Computed values

Within LDA, sulfur (S) in P3221, No. 154 (under uniaxial strain of +0.75% in the [0001] direction) (remark: doubtful: it relaxed to a cell whose proportions differ from the given one's by over 8%; without LO-TO splitting) is found to have a maximum zone-center phonon frequency (no LO-TO splitting) of 491 cm⁻¹. When unstrained S (Fddd) is measured, the highest zone-centre phonon is 477 cm⁻¹ (the highest of the modes with A_g symmetry, below 20 K, by vibrational spectroscopy).